ordered PdSbTe0.5Se0.5 (No. 4) | PET-MAD-S 1.6 (machine-learned potential) | volume per atom 23.0 A^3/atom
Zn6P3Br2Cl (No. 157) | LDA | volume per atom 21.8 A^3/atom
KCrS2 (R-3m) | GGA-PBEsol | volume per atom 19.6 A^3/atom [observed: volume 19.99 Å³/atom (diffraction)]
ordered Sc0.6Al0.2Ga0.2N (No. 44) | PET-OMat-S (machine-learned potential) | volume per atom 10.6 A^3/atom
SnPtSSe3 (C2/m) | rev-vdW-DF2 | volume per atom 22.9 A^3/atom
ordered Cd0.5Zn0.5Te (No. 156) | bond-order (force field) | volume per atom 30.7 A^3/atom
tetragonal ZrOS (No. 129) | SevenNet-0+D3(BJ) (machine-learned potential) | volume per atom 13.7 A^3/atom [observed: ZrOS (P213): volume 15.40 Å³/atom (diffraction)]
bcc K | GGA-PBEsol (remark: doubtful) | volume per atom 70.8 A^3/atom [observed: volume 75.62 Å³/atom (diffraction)]
ordered In0.75Al0.25N (No. 6) | GFN1-xTB (tight binding) | volume per atom 16.0 A^3/atom
alpha-quartz SiO2 (P3221) | MACE-MPA-0 (machine-learned potential) | volume per atom 13.4 A^3/atom [observed: volume 12.56 Å³/atom (diffraction)]
Al4CoLa (No. 51) | GGA-PBEsol | volume per atom 17.7 A^3/atom [observed: volume 18.40 Å³/atom (diffraction)]
BiNaSSe (No. 160) | AM05 | volume per atom 25.7 A^3/atom
CaGaGeH (P3m1) | r²SCAN | volume per atom 17.5 A^3/atom [observed: volume 17.90 Å³/atom (diffraction)]
MgKAs (No. 129) | SevenNet-l3i5 (machine-learned potential) | volume per atom 27.8 A^3/atom
Na2O (Fm-3m) | MACE-MPA-0 (machine-learned potential) | volume per atom 14.6 A^3/atom [observed: volume 14.25 Å³/atom (diffraction)]
TiSrO3 (No. 160) | rigid-ion Morse (force field) (remark: doubtful) | volume per atom 12.1 A^3/atom [observed: TiSrO3 (Pm-3m): volume 11.91 Å³/atom (diffraction)]